Calculated properties

| compound | space group | system | method | calculated smallest direct gap [eV] | experiment |
|---|---|---|---|---|---|
| MgZnO2 | #31 | +1% biaxial strain parallel to (001) | HSE06@PBE | 3.660 | MgZnO2 (alloy, P63mc): band gap = 4.5 eV (film) |